DFT results

Zr<sub>2</sub>N (P4<sub>2</sub>/mnm, tetragonal) by DFT (r2SCAN) -> heat of formation -1.38 eV per atom
AcTc<sub>2</sub>Si<sub>2</sub> (I4/mmm, tetragonal) by DFT-PBE -> heat of formation -0.52 eV per atom
NaLiBe<sub>2</sub>F<sub>6</sub> (C2/c, monoclinic) by r2SCAN+rVV10 -> net magnetic moment μ 0.00 Bohr magnetons per atom
Ac<sub>2</sub>NbO<sub>4</sub>N (Pnma, orthorhombic) by hybrid DFT (HSE06) -> calculated min. direct gap 3.75 eV
KCuTiS<sub>3</sub> (C2/m, monoclinic) by DFT (r2SCAN) -> cell volume per atom 21.6 A^3/atom
TeO<sub>2</sub> (tellurium dioxide) (P2<sub>1</sub>/c, monoclinic) by r2SCAN+rVV10 -> cell volume per atom 18.2 A^3/atom; vs experiment: TeO2 (P41212): volume = 14.70 Å³/atom (diffraction)
rhombohedral sodium niobium oxide (R3c, rhombohedral) by DFT (r2SCAN) -> ρ 4.55 g/cm^3, energy above the convex hull of competing phases -51 meV atom⁻¹, atomization energy per atom 5.95 eV per atom; vs experiment: NaNbO3 (lueshite, Pbcm): density = 4.575 g/cm³ (X-ray density)
MgHfH<sub>4</sub> (P4/mmm, tetragonal) by DFT (r2SCAN) -> heat of formation -0.37 eV per atom
RbTiF5 (P4/m) by DFT (r2SCAN) -> net magnetic moment μ 0.00 Bohr magnetons per atom
InSeCl (indium selenide chloride) (R3m, rhombohedral) by r2SCAN+rVV10 (remark: or more) -> largest principal effective mass of holes 50 m0
CsInSnTe<sub>4</sub> (I-4, tetragonal) by DFT (r2SCAN) (remark: without LO-TO splitting) -> highest-frequency Γ mode without LO–TO splitting 205 cm-1
BaMg<sub>3</sub>S<sub>4</sub> (Pm, monoclinic) by a fit to the RPA's screening (on r2SCAN's bands) -> inverse screening length 1.17 Å⁻¹